AsIO6 (R-3) / r²SCAN+rVV10 / mean atomic volume: 10 Å³/atom
Ag₅Ru₂La₁₂ (Immm, #71) / DFT (r2SCAN) / mean atomic volume: 30 Å³/atom
MgSiAsP (I2₁2₁2₁, #24) / r²SCAN+rVV10 / mean atomic volume: 22 Å³/atom
Au₂La (P6/mmm, #191), non-spin-polarized / DFT (r2SCAN) / mean atomic volume: 24 Å³/atom
Al₂Mg₃P₄ (I222, #23) / hybrid DFT (HSE06) / mean atomic volume: 22 Å³/atom
Mg₂BaLi₂Ge₂ (R3̄m, #166) / DFT (PBE) / mean atomic volume: 23 Å³/atom [expt.: volume 22.88 Å³/atom (298 K, diffraction)]
PrSeS (P21/c) / DFT (r2SCAN) / mean atomic volume: 24 Å³/atom
Fe₂SrO₆ (P3̄1m, #162) / DFT (PBE) / mean atomic volume: 13 Å³/atom
HgMg₂Na₃As₃ (P4/nmm, #129) / DFT (r2SCAN) / mean atomic volume: 23 Å³/atom
ruthenium(III) iodide (RuI₃) (Pmmn, #59) / r²SCAN+rVV10 / mean atomic volume: 33 Å³/atom
Al₂NiTh (Pmma, #51) / DFT (PBEsol) / mean atomic volume: 18 Å³/atom
LuLaSe₃ (Pnma, #62), non-spin-polarized / r²SCAN+rVV10 / mean atomic volume: 27 Å³/atom